Simulation summary

We ran PET-OMAD-S+D3(BJ) (machine-learned potential) on B1 AlN (-1.5% biaxial strain in (111), no Poisson relaxation) and found that its E_strain is 8.934 meV atom⁻¹ and its mean biaxial stress (tension positive) is -12.15 GPa.

We ran WC on ZrHfAg [P4/nmm] and found that its near-Fermi-level density of states (DOS, window half-width ≈ 0.2 eV) is 1.005 states/eV per atom.

When SbNO [P32] is calculated with DD-RSH-CAM, the calculated direct band gap is 3.134 eV.

When Zr3SSeTe4 [P3m1] ((0001) plane strained biaxially by -2%) is calculated with r²SCAN+rVV10, the lowest zone-center optical phonon frequency (negative if imaginary) is 19.50 cm^-1.

We ran LDA on ScInW2N6 [Pm] (-1% biaxial strain in the (100) plane) and found that its E_strain is 1.965 meV atom⁻¹ and its mean biaxial stress (tension positive) is -2.109 GPa.

We ran r2SCAN on Al2CTe [I-42d] and found that its enthalpy of formation is -0.29 eV/atom.

We ran PBEsol on NbLaCa2O6 [R3] ((0001) plane strained biaxially by -2%) and found that its lowest zone-center optical phonon frequency (negative if imaginary) is 133.0 cm^-1, its mean high-frequency relative permittivity is 4.541, its zero-frequency electronic refractive index (directional average) is 2.131 and its birefringence n_∥ − n_⊥ relative to the optic axis is -0.028.

We ran rVV10 on ordered VS1.25Te0.75 [P3m1] and found that its net spin moment is 0.32 Bohr magnetons per atom.

We ran r2SCAN on GaMg [P-6m2] and found that its volume per atom is 19.3 Å³ per atom. Experiment gives GaMg (I41/a) a volume of 19.16 Å³/atom (diffraction).

We ran r2SCAN on AgBaIBr2 [C2/m] and found that its enthalpy of formation is -1.67 eV/atom.

When Au8SnSi [P-42m] is calculated with PBEsol (remark: doubtful: the cell and its end members may not have kept one structure), the mixing enthalpy with respect to I-42m Au4Si and I-42m Au4Sn is 7.309 meV atom⁻¹.

We ran LDA on Na2MnGeS4 [I-4] and found that its largest local spin magnetic moment μ_spin is 4.004 μ_B.

We ran LDA on PdCoZr4 [I422] and found that its volume per atom is 18.1 Å³ per atom.

We ran HSE06 on AlZnCuTi [Pmmm] (remark: doubtful: it relaxed to a cell whose proportions differ from the given one's by over 8%) and found that its near-Fermi-level density of states (DOS, window half-width ≈ 0.2 eV) is 0.426 states/eV per atom, its mean magnitude of the group velocity on the Fermi surface is 5.351 10⁵ m/s, its modulus of rigidity (Hill average) is 49.27 GPa, its Young's modulus (Voigt–Reuss–Hill average) is 129.3 GPa, its Poisson's ratio from the Hill-averaged bulk and shear moduli is 0.313 and its isotropic aggregate V_P is 5.574 km/s.

When TaY3Se7 [Cmcm] is calculated with MACE-MPA-0 (machine-learned potential), the K_0 is 52 GPa.

We ran SOGGA on Cu2MgBa [R-3m] (remark: without LO-TO splitting) and found that its maximum zone-center phonon frequency (no LO-TO splitting) is 292 cm^-1.

We ran PET-OMat-S (machine-learned potential) on TlLi2SbBr6 [R-3] and found that its volume per atom is 34.1 Å³ per atom.

When Pb2SnI6 [R-3m] is calculated with r²SCAN+rVV10 (remark: without LO-TO splitting), the maximum zone-center phonon frequency (no LO-TO splitting) is 144 cm^-1.

We ran r2SCAN on PbSnGe2 [Pmc21] (remark: without LO-TO splitting) and found that its maximum zone-center phonon frequency (no LO-TO splitting) is 226 cm^-1.

We ran r2SCAN on CdZn3Pd3Ba3Si2 [Cm] and found that its calculated band gap is 0.00 eV.

When V3Al [Pm-3n] (+1.5% uniaxial strain along [110], other dimensions held) is calculated with r2SCAN, the calculated band gap is 0.00 eV. Experiment gives unstrained V3Al (A15, Pm-3n) a band gap of 0 eV (a metal, no gap).

We ran r2SCAN on W2TiSb [P42/mmc] and found that its bulk resistivity at room temperature is 30.3 uOhm cm.

When ZnTe [F-43m] is calculated with r2SCAN, the lattice thermal conductivity (κ_xx + κ_yy + κ_zz)/3 at 300 K is 21.35 W m⁻¹ K⁻¹ and the direction-averaged lattice contribution to the thermal conductivity at 300 K with every element isotopically pure is 22.38 W m⁻¹ K⁻¹. When it is measured, the thermal conductivity is 0.18 W/(cm K), or 18 W/(m K) (300 K, lattice part).

When SnNbHfC [P-3m1] is calculated with PBEsol (remark: without LO-TO splitting), the maximum zone-center phonon frequency (no LO-TO splitting) is 633 cm^-1.